| crystal | space group | case | method | remark | result | measured |
|---|---|---|---|---|---|---|
| second transition state in the aqueous cleavage of the Si-Si bond of SiH3-SiH3 (a cluster model of silicon) by HF2⁻ with NH4⁺ | - | 3 further explicit waters, etchant at 1 mol/L, its parts already together, associative path; at this point: Si-Si breaks and H transfer | ωB97M-V/SMD//B3LYP-D4 | - | Si–Si(leaving group) Wiberg bond index 0.71; IAO net charge q(Si) of the central atom 0.74 e; IAO charge on the leaving Si 0.09 e | - |
| Ge–O bond cleavage in Ge(OH)F₂-OGe(OH)₃ (a cluster model of GeO₂) by HCl in aqueous solution | - | associative mechanism, 3 additional explicit waters, preformed etchant complex at 1 mol/L | ωB97M-V/C-PCM//B3LYP-D4 | this method missed its lab check | Gibbs energy ΔG at 25 °C of the third intermediate (an adduct) referenced to infinitely separated reactants -1.9 kJ mol⁻¹; ΔG(TS4) vs. separated reactants (Ge–O cleavage, 25 °C) 7.9 kJ mol⁻¹; G_rel of the product complex (25 °C, reference: infinitely separated reactants) 10.9 kJ mol⁻¹ | - |
| a 4-atom Ir cluster on monolayer 1T-PtSe2 | - | lowest form found, unreacted with the surface | rev-vdW-DF2 | the same calculation in r2SCAN+rVV10 missed its lab check; a much lower form may have been missed; rests on an intact structure that is metastable against reacting with the surface | island binding energy per atom with respect to well-separated adatoms (> 0 if bound) 1.61 eV; energy to remove one atom from the cluster as an isolated adatom 2.84 eV; formation energy per atom relative to the bulk metal 2.78 eV; average energy per atom needed to remove all atoms of the cluster from the surface to vacuum as free atoms 4.93 eV | - |
| In-Ga-Zn oxide (amorphous, 2:1:1 metal atomic ratio) | - | O atom (bonded to 2 In and 2 Zn; 3.80 Å from the defect) at an O vacancy holding two H (charge +2; as one H on metal and a hydroxyl; the missing O was bonded to 2 In and 2 Zn; nearest metals Zn at 1.9 Å, In at 2.2 Å, In at 2.2 Å, Zn at 2.6 Å and Zn at 3.5 Å) | HSE06 on r²SCAN geometries | such values missed their lab check; a learned potential made the glass | ¹⁷O quadrupole coupling C_Q (eQV_zz/h) 3.01 MHz | - |
| orthorhombic IrSi (iridium monosilicide) | Pnma | (102) surface plane, outer planes as cut: Ir/Si/Ir/Si at depths of 0.0/0.6/0.9/1.0 Å, axes: 5.6 × 3.3 × 6.3 Å | r²SCAN+rVV10//rev-vdW-DF2 | not checked against measurements | WF 5.15 eV | IrSi (Pnma): work function = 5.08 eV (photoemission in UHV) |
| cubic RuAl (ruthenium aluminide) | Pm3̄m | (110)[001] shear loading, all other σij = 0 | RPBE | the same calculation in r2SCAN missed its lab check; in r2SCAN an instability sets in before the peak | τ_ideal (true shear stress, first peak) 16.2 GPa | - |
| otherwise clean GaN(10-10) | - | band of the Ga-H stretch of GaH bonded to three N (one mode per cell) at the reacting site before the step H* + H* → H2(g) (at two bonded surface atoms (Ga-H and N-H)), 1.3 nm² cell | rev-vdW-DF2 | - | harmonic normal-mode frequency 1929 cm⁻¹ | - |
| hexagonal Ru (ruthenium) | P6₃/mmc | Ga_Ru at the (0001) I1 stacking fault | r²SCAN | this method missed its lab check; the reference site may not be converged | Δγ per 1% of sites (dilute random solution estimate) -15.7 mJ/m² | - |
| cubic NiAl (nickel monoaluminide) | Pm3̄m | brittle cleavage parallel to the (111) crystallographic plane, interlayer spacing 0.83 Å at the cut, Ni termination on one face and Al on the other | r²SCAN | - | rigid decohesion energy at an opening of 1.4 Å 3.256 J m-2; rigid decohesion energy at an opening of 1.9 Å 3.973 J m-2; rigid decohesion energy at an opening of 2.6 Å 4.485 J m-2; rigid decohesion energy at an opening of 3.6 Å 4.748 J m-2; unrelaxed cleavage energy at full separation 4.839 J m-2 | - |
| amorphous Al₂O₃ with 7.2×10¹⁴ F atoms/cm² | - | ligand transfer F* + SnCl4 → Cl* + SnFCl3, which hands Cl to a top Al atom (originally bonded to 2 O and 2 F), 1.11 nm² slab cell | transition-state theory on ωB97M-V//r²SCAN+rVV10 | r2SCAN+rVV10 missed its lab check on barriers; a higher saddle may lie on the way; a lower path may exist; one patch of a glass that a learned potential made; the products lie above the transition state; the surface is metastable, as it has a lower form | base-10 logarithm of the forward rate per unoccupied site in s⁻¹, from the gas at 1 Torr, 150 °C -1.4; base-10 logarithm of the forward rate per unoccupied site in s⁻¹, from the gas at 1 Torr, 250 °C -1.2; base-10 logarithm of the forward rate per unoccupied site in s⁻¹, from the gas at 1 Torr, 350 °C -1.0; base-10 logarithm of the forward rate constant in s⁻¹ at 150 °C, with the adsorbed state as the initial state 2.2; base-10 logarithm of the forward rate constant in s⁻¹ at 250 °C, with the adsorbed state as the initial state 4.0; base-10 logarithm of the forward rate constant in s⁻¹ at 350 °C, with the adsorbed state as the initial state 5.3 | - |
| trigonal W₂C (ditungsten carbide) | P3̄1m | Si at the W position (Si_W), rich limits from the elemental reference phases or the onset of spontaneous vacancy formation, neglecting secondary compound phases | RPBE on r²SCAN geometries | not checked against measurements | dissolution energy of Si from bulk Si (W-rich) 1.86 eV; dissolution energy of Si from bulk Si (C-rich) 1.81 eV | - |
| aqueous-phase oxidation of SiH₂(SiH₃)-SiH₃ (a model cluster for silicon) by ClO⁻ at the Si-Si bond | - | 1 M etchant, +3 explicit H2O, multi-step oxidation | PBE0-D3(BJ)/SMD//B3LYP-D4 | this method missed its lab check | Gibbs energy of activation at 25 °C taken as the largest increase from the reactants or any preceding minimum 55.3 kJ mol⁻¹; common logarithm of the transition-state theory (TST) rate per bond per second in 1 molar etchant at 25 °C 3.1 | - |